Computed values

Na2Ba2H3F3 in P-4m2, at 6 GPa; PBEsol+D3(BJ); hole mass (harmonic mean over directions): 1.496 m_e
SbAlPAs in P3m1; r²SCAN; density of states within about 0.4 eV of the Fermi level: 0.306 states/eV per atom
AlGaO₃ in R3c; r²SCAN; computed band gap: 4.99 eV [lab value: AlGaO3 (alloy, R-3c): band gap = 6.45 eV (film, XPS energy-loss onset)]
FeO in I4̄m2; revPBE; magnetic moment: 0.00 μB/atom
LiSbHf₂O₆ in I4̄2m; SevenNet-0 (machine-learned potential); volume: 13.1 Å³/atom
Ruddlesden-Popper Sr2SnO4 in I4/mmm, -0.75% biaxial strain in the (001) plane; rigid-ion Morse (force field); volume: 14.9 Å³/atom
ReMoTe₄ in P6̄m2; LDA (remark: doubtful: it includes the strain energy of another functional's geometry); formation energy: -0.04 eV/atom
Cs₂SiSe₃ in C2/m, +5.4% shear, axes [001] and [010]; HSE; computed band gap: 3.13 eV
bridgmanite (MgSiO₃); PET-OMat-S+D3(BJ) (machine-learned potential); volume: 8.2 Å³/atom [lab value: volume = 8.13 Å³/atom (diffraction)]
cubic BP; GGA-PBEsol; electron effective mass: 0.31 m_e [lab value: electron mass = 0.67 m_e (zincblende, 300 K)]
BaHfNi4Al6 in P6/mmm; SevenNet-0 (machine-learned potential); formation energy: -0.42 eV/atom
CrWO₆ in P4/mmm; PET-MAD-S 1.6 (machine-learned potential) (remark: without LO-TO splitting); highest zone-center phonon: 855 cm-1
Bi3Te2Se in P-3m1; GGA-PBE (remark: doubtful: it includes the strain energy of another functional's geometry); formation energy: -0.21 eV/atom
h-BN, (0001)-plane biaxial strain: +3%; LDA; volume: 9.3 Å³/atom [lab value: unstrained BN (P63/mmc): volume = 9.04 Å³/atom (diffraction)]
Ge3Si3N8 in P-6, +2% uniaxial strain along [0001]; GGA-PBEsol (remark: doubtful); energy relative to the unstrained cell: 5.770 meV/atom
Sr2ZrTiO6 in Fm-3m; HSE; computed smallest direct gap: 3.929 eV
TiBrCl in Imma; PET-OMat-S (machine-learned potential); volume: 22.8 Å³/atom
Re in P6₃/mmc, [0001] axis strained uniaxially by +2%; GGA-PBE; lattice constant a: 2.762 Å; lattice constant c: 9.131 Å; density: 20.50 g/cm³; mean distance to the nearest neighbour: 2.762 Å; shortest distance from Re to its first shell of neighbours: 2.762 Å; longest distance from Re to its first shell of neighbours: 2.785 Å [lab value: unstrained Re (hcp, P63/mmc): density = 21.1 g/cm³]
GeSi₂N₄ in Pm, [100] axis strained uniaxially by +1.6%; HSE06@PBE; computed smallest direct gap: 5.296 eV
Ag2S in Cmcm, -1% biaxial strain in the (001) plane; GGA-PBEsol; energy relative to the unstrained cell: 1.362 meV/atom; mean in-plane stress, positive in tension: -1.126 GPa
In5Sb3As2 in I-4m2, -2.25% biaxial strain in the (001) plane; GGA-PBE (remark: doubtful); energy relative to the unstrained cell: 6.600 meV/atom
NbTaLa₂O₈ in P2, [001] axis strained uniaxially by +0.5%; PBE0; computed smallest direct gap: 6.042 eV
WNb₃S₄Se₄, ultrathin sheet, uniaxial strain of +3% in the sheet plane, transverse to the shortest primitive vector; GGA-PBE (remark: doubtful); work function: 5.51 eV
rutile (TiO₂), (110)-plane biaxial strain: -1.2%; HSEsol; computed band gap: 3.25 eV [lab value: unstrained TiO2 (rutile, P42/mnm): band gap = 3.0 eV (bulk)]